Calculated properties

formula  space group  theory  remark  result  experiment
Gd3Ga5O12  Ia-3d  hybrid DFT (HSE06)  -  incompressibility 171 GPa  bulk modulus 168 GPa (garnet, single crystal, from measured elastic constants, Brillouin scattering)
CrF3  R-3c  HSEsol  -  calculated band gap Eg 5.1 eV  -
ZnTe  -  r²SCAN+D3  -  incompressibility 52 GPa  bulk modulus 52.8 GPa (zincblende, low-temperature limit)
zinc-blende HgSe  F-43m  HSE06+D3  without LO-TO splitting  highest optical phonon frequency at Γ 133 1/cm  highest zone-centre phonon 133 cm⁻¹ (90 K, Raman scattering)